r2SCAN gives neutral C at an interstitial site (C_i) in LaZnAl (C2/m) (supercell size: 24 atoms) an electronic density of states near the Fermi level (within about 0.4 eV) of 0.465 states/eV per atom.
r2SCAN+rVV10 gives Pb incorporated on the Al sublattice (Pb_Al) in Y2InAlN4 (Pm) (1 out of 4) a total spin magnetic moment of the cell of 0.926 μ_B and a maximum local spin moment of 0.232 μ_B.
HSE06 predicts that a neutral S vacancy defect (Vac_S) in Pb2SSe (P4/mmm) (supercell size: 32 atoms) has a calculated largest gap near EF of 0.403 eV and a calculated E_LUMO − E_HOMO of 0.403 eV. Measurements on undoped PbS0.5Se0.5 (alloy, Fm-3m) find a band gap of 0.33 eV (300 K).
r2SCAN gives Sr6NbO8 (I4/mmm) a cell parameter a of 7.151 Å and a cell parameter along the c axis of 10.10 Å.
PBEsol+D3(BJ) predicts that AgInBi (F-43m) (remark: doubtful: it includes the strain energy of another functional's geometry) has a formation energy per atom of 0.10 eV/atom.
r2SCAN predicts that MgCd2Sc6In3 (C2/m) has a θD^el of 298.4 K.
HSE06 gives KNa2YBrCl5 (P1) (remark: doubtful) a direction-averaged hole mass mh (harmonic mean) of 3.623 m_0.
LDA predicts that the (11-20) facet of La2ZnVO6 (R-3) (t_film = 5.6 Å) has a total magnetic moment per atom of 0.10 μB per atom.